With GW (G0W0@PBE), we obtain for zinc blende AlP (F-43m, cubic) a theoretical Eg of 2.36 eV. As measured, AlP (F-43m) has a band gap of 2.5 eV (0 K).

Calculations on body-centered cubic Mo with PBEsol yield a theoretical Eg of 0.00 eV. In the lab, it shows a band gap of 0 eV (a metal, no gap).

Calculations on antifluorite Li2Se (+2% equibiaxial strain in (111), other strain components zero) with PBE0 yield a theoretical Eg of 4.86 eV.

Calculations on NiCoSi2 (P4/mmm, tetragonal) with PBE yield a theoretical Eg of 0.00 eV.

With HSE06, we obtain for ScInN2 (P3m1, trigonal) a theoretical Eg of 2.21 eV.

Calculations on Ruddlesden-Popper Ba2SnO4 (I4/mmm) with optB88-vdW yield a theoretical Eg of 2.27 eV.

With PBE, we obtain for Zn3HgS4 (P-43m, cubic) a theoretical Eg of 1.23 eV.

With HSE06@PBE, we obtain for CsLi3F4 (Pm-3m, cubic) a theoretical Eg of 5.06 eV.

Calculations on CdSnS2 (P-6m2, hexagonal) with HSE06 yield a theoretical Eg of 0.00 eV.

With HSE06@PBE, we obtain for Mg3SbAs (C2/m, monoclinic) a theoretical Eg of 0.94 eV.

With LDA, we obtain for Pb3SiO8 (Immm, orthorhombic) (remark: doubtful: so small a gap may close between the k-points) a theoretical Eg of 0.09 eV.

With GW (G0W0@PBE), we obtain for ZnTe (F-43m, cubic) a theoretical Eg of 2.27 eV. When ZnTe (F-43m) is measured, the band gap is 2.39 eV (2 K).

With HSE06, we obtain for rock salt CaSe (Fm-3m, cubic) a theoretical Eg of 2.95 eV. When CaSe (Fm-3m) is measured, the band gap is 3.85 eV (NaCl type, single crystal, 2 K, indirect, X conduction band to Gamma valence band).

Calculations on Hf2TaC2N (P-3m1, trigonal) with LDA yield a theoretical Eg of 0.00 eV.

Calculations on zinc blende GaP with PBE yield a theoretical Eg of 1.56 eV. When it is measured, the band gap is 2.26 eV (cubic, 300 K).

Calculations on wurtzite BeTe with r2SCAN yield a theoretical Eg of 2.57 eV. In the lab, BeTe (F-43m) shows a band gap of 2.8 eV (indirect).

With GW (G0W0@PBE), we obtain for Be2C (Fm-3m, cubic) (uniaxial [111] strain of -0.8%) a theoretical Eg of 1.93 eV.

With RPBE, we obtain for layered α-LiAlO2 (uniaxial [0001] strain of -4.5%) a theoretical Eg of 6.58 eV.

With GW (G0W0@PBE), we obtain for wurtzite BAs (P63mc) a theoretical Eg of 1.72 eV. As measured, BAs (F-43m) has a band gap of 1.8 eV (approximate value).

Calculations on GaBP2 (P3m1, trigonal) with GW (G0W0@PBE) yield a theoretical Eg of 1.02 eV.

Calculations on B2 RhAl (Pm-3m) (-1.5% uniaxial strain along [111]) with WC yield a theoretical Eg of 0.00 eV.

With PBE, we obtain for K4ZnAs2 (R-3m) a theoretical Eg of 0.73 eV.

With PBE, we obtain for zinc blende InSb (under 2 GPa) a theoretical Eg of 0.00 eV. As measured, InSb (zincblende, F-43m) at ambient pressure has a band gap of 0.17 eV (300 K).

Calculations on stishovite (SiO2) (P4_2/mnm, tetragonal) (under 8 GPa) with r2SCAN yield a theoretical Eg of 6.91 eV. In the lab, SiO2 (P42/mnm) at ambient pressure shows an optical gap of 8.75 eV (single crystal, 290 K, optical absorption threshold).